Simulation summary

- scandium orthoarsenate (ScAsO<sub>4</sub>) in I-4m2, No. 119, in the unit cell of ScSbO<sub>4</sub>: LAK calculated smallest direct gap 4.851 eV
- CdZnSSe in P3m1, +3% biaxial strain in the (11-20) plane: DFT (r2SCAN) volume 25 Å³ per atom
- AlCN<sub>2</sub> in P6<sub>3</sub>/mmc, No. 194: DFT (PBEsol) volume 9 Å³ per atom
- PtVTe<sub>4</sub> in P2/m, No. 10, (001) biaxial strain, ε = -3%: PBE+D3(BJ) density of states within about 0.2 eV of the Fermi level 0.519 states/eV per atom, spin polarisation near the Fermi level 37.41 %, largest spin moment on one atom 1.597 μB, energy relative to the unstrained cell 9.494 meV/atom, mean in-plane stress, positive in tension -2.161 GPa
- FeCo<sub>2</sub>CSn in P4/mmm, No. 123: revPBE density of states within about 0.2 eV of the Fermi level 0.658 states/eV per atom, spin polarisation near the Fermi level -3.98 %, largest spin moment on one atom 1.499 μB
- In<sub>9</sub>Ni<sub>2</sub>K in P6/mmm, No. 191: DFT (PBE) volume 25 Å³ per atom [observed: volume = 23.64 Å³/atom (293 K, diffraction)]
- B2NP in P-4m2: PBE+D3(BJ) volume 9 Å³ per atom
- Lu<sub>2</sub>AsPO<sub>8</sub> in I-4m2, No. 119: DFT (PBEsol) elastic constant C33 371.0 GPa, elastic constant C44 74.85 GPa
- BaSr2MgGe2O8 in P-3m1: PBE+D3(BJ) calculated band gap 3.7 eV
- ordered Sn<sub>0.5</sub>Si<sub>0.5</sub>SSe, two-dimensional crystal: PBEsol+SOC (remark: doubtful: the gap is so narrow that the bands may be crossed or inverted) calculated band gap 0.1 eV
- Sn<sub>2</sub>CuCoHf<sub>2</sub> in P3m1, No. 156: LAK volume 19 Å³ per atom
- ordered Ga<sub>0.5</sub>Al<sub>0.5</sub>As<sub>0.5</sub>Sb<sub>0.5</sub> in P3m1, No. 156, in the unit cell of GaAlPSb: SevenNet-0 (machine-learned potential) lowest optical phonon at the zone centre (negative if imaginary) 51.65 cm⁻¹
- Al<sub>2</sub>BN<sub>3</sub> in P3m1, No. 156: vdW-DF-cx calculated band gap 4.4 eV
- TaW<sub>2</sub>N<sub>3</sub> in P-6m2, No. 187: WC energy of formation -0.8 eV per atom
- Ni<sub>5</sub>Co<sub>4</sub>Fe<sub>3</sub> in Pmm2, No. 25, shear strain of +1.8% between the [001] and [010] directions: DFT (PBE) net moment 1.5 μB per atom
- zinc-blende cadmium(II) selenide in F-43m, No. 216: DFT (r2SCAN) density 5.496 g/cm³, mean distance to the nearest neighbour 2.658 Å, lattice constant a 6.139 Å, shortest distance from Cd to another atom 2.658 Å [observed: density = 5.74 g/cm³ (zincblende, 300 K), a = 6.052 Å (cubic)]